Computed values

Calculations on δ-Pd₂Al₃ (#164) with PBEsol yield a volume of 16 Å³/atom.
Calculations on monoclinic ordered KNa₀.₅Li₀.₅ZnO₂ (#8) with MACE-MPA-0 (machine-learned potential) yield a volume of 15 Å³/atom.
With HSE06, we obtain for cubic NbPt₃ (#221) (+1% biaxial strain parallel to (001)) a volume of 16 Å³/atom. Experimentally, unstrained NbPt3 (P21/m) has a volume of 15.35 Å³/atom (diffraction).
With HSE06, we obtain for orthorhombic ErWO₄ (#65) a volume of 13 Å³/atom.
With r2SCAN+D3(BJ), we obtain for monoclinic ZrSSe (#11) a volume of 24 Å³/atom.
With HSE06, we obtain for CaPbTe2 (P4/mmm) a volume of 34 Å³/atom.
With PBEsol, we obtain for tetragonal SrMg₂PtCd (#107) a volume of 24 Å³/atom.
Calculations on MoP (P-6m2) (+2% biaxial strain in the (11-20) plane) with r²SCAN yield a volume of 15 Å³/atom. Experiment gives unstrained MoP (P-6m2) a volume of 14.35 Å³/atom (diffraction).